Simulation summary

* Mg₂Cr₃CoO₈ (space group C2/m): PBE+U largest spin moment on one atom 2.940 μB
* corundum-type Cr₂O₃, P = 5 GPa: PBE largest spin moment on one atom 2.498 μB [observed: Cr2O3 (corundum, R-3c) at ambient pressure: ordered moment 2.76 μB (for Cr)]
* Cu₂CoSnSe₄ (space group C2), +1% equibiaxial strain in (001): PBEsol largest spin moment on one atom 2.029 μB
* Co₅Ga₂P (space group Pbam): PBE largest spin moment on one atom 0.620 μB
* CoSbO3 (space group P4mm): LDA largest spin moment on one atom 2.472 μB
* K₄CaCo₃F₁₂ (space group P1̄): PBE+U largest spin moment on one atom 2.790 μB
* MnBi2S4, sheet: LDA largest spin moment on one atom 4.619 μB
* Gd2Au3In5 (space group P-4m2): PBE+U largest spin moment on one atom 6.960 μB
* Na₂CdFeF₇ (space group Imma): PBE+U largest spin moment on one atom 4.430 μB
* MnI2 (space group C2/m), +2.4% uniaxial strain along [010]: LDA largest spin moment on one atom 4.173 μB, energy relative to the unstrained cell 2.688 meV/atom, uniaxial stress, positive in tension 1.138 GPa [observed: unstrained MnI2 (trigonal, P-3m1): ordered moment 4.6 μB (for Mn, 1.3 K)]
* Cs₂Rb₃Fe₃O₆ (space group I4̄2d): PBE+U largest spin moment on one atom 4.110 μB
* CoMgCr4O8 (space group F-43m): PBEsol (remark: not the ground state) largest spin moment on one atom 2.852 μB
* CrPS₄, two-dimensional crystal, biaxial in-plane strain ε = +0.5%: PBEsol largest spin moment on one atom 2.613 μB, energy relative to the unstrained cell 0.191 meV/atom, mean in-plane stress, positive in tension 0.355 N/m
* Sr₄Co₂In₂O₉ (space group Fmmm): r2SCAN largest spin moment on one atom 2.480 μB
* VIrSi (space group Pnma): PBE largest spin moment on one atom 0.000 μB
* NaCrGe₂O₆ pyroxene: r2SCAN largest spin moment on one atom 2.880 μB
* Ba₂Mn₃O₅ (space group C2/m): PBE+U largest spin moment on one atom 4.520 μB
* FeC2N2S2 (space group P-1), +1.6% biaxial strain in the (001) plane, other dimensions held: rVV10 largest spin moment on one atom 1.615 μB, energy relative to the unstrained cell 2.971 meV/atom, mean in-plane stress, positive in tension 1.844 GPa [observed: unstrained FeC2N2S2 (C2/m): ordered moment 4.95 μB (for Fe, 10 K, neutron powder diffraction)]
* Nb₂WMoO₈ (space group C2/m): HSE06 largest spin moment on one atom 1.220 μB
* Cr₆Co₁₆Ge₇ (space group Fm3̄m): PBE largest spin moment on one atom 2.680 μB
* MgMnOS (space group Cm): r2SCAN largest spin moment on one atom 4.309 μB
* Mn₂OS (space group P2₁/m): PBE largest spin moment on one atom 4.117 μB
* CrN (space group I4/mmm), P = 5 GPa: PBE largest spin moment on one atom 2.015 μB [observed: CrN (phase not stated) at ambient pressure: ordered moment 2.4 μB (for Cr, 77 K)]
* Be₂CrO₄ (space group Pbam): r2SCAN largest spin moment on one atom 2.020 μB